Task: estimate the SevenNet-l3i5 (machine-learned potential) result for PtCo2VSi2 (P2_1/m, monoclinic) (remark: without LO-TO splitting).
Answer: top zone-centre optical mode 394 cm-1

Task: estimate the LDA result for 2H-MoTe2 (P6_3/mmc, hexagonal) (remark: without LO-TO splitting).
Answer: top zone-centre optical mode 291 cm-1
When MoTe2 (P63/mmc) is measured, the highest zone-centre phonon is 290 cm⁻¹ (micro-Raman).